Simulation summary

## ordered Sc0.25In0.25Al0.5N [I-4], +2.4% uniaxial strain along [001], other dimensions held
DFT-PBEsol results
lowest optical phonon at the zone centre (negative if imaginary): 182.1 cm⁻¹
mean electronic relative permittivity: 6.079
long-wavelength refractive index (mean over directions): 2.466
birefringence (extraordinary less ordinary index): -0.051

## Hf2Zr3CN4 [R-3m]
PET-MAD-S 1.6 (machine-learned potential) results
volume: 12.1 Å³/atom

## NbReS4, sheet
DFT-PBEsol results
calculated band gap: 1.41 eV

## YGa3Al4N8 [Cm]
DFT (LDA) results
hole mass (harmonic mean over directions): 3.190 m_e

## spinel ZnIn2O4 [Fd-3m]
DFT-PBE results
volume: 13.2 Å³/atom

## trigonal PtBi2 [P31m], -1% biaxial strain in the (0001) plane
PET-MAD-S 1.6 (machine-learned potential) results
volume: 26.4 Å³/atom
experiment: unstrained PtBi2 (Pa-3): volume 25.09 Å³/atom (diffraction)

## ZrCo2 [Fd-3m]
RPBE results
density of states within about 0.2 eV of the Fermi level: 1.239 states/eV per atom

## D022 TaAl3
EAM (force field) results
lowest optical phonon at the zone centre (negative if imaginary): 111.5 cm⁻¹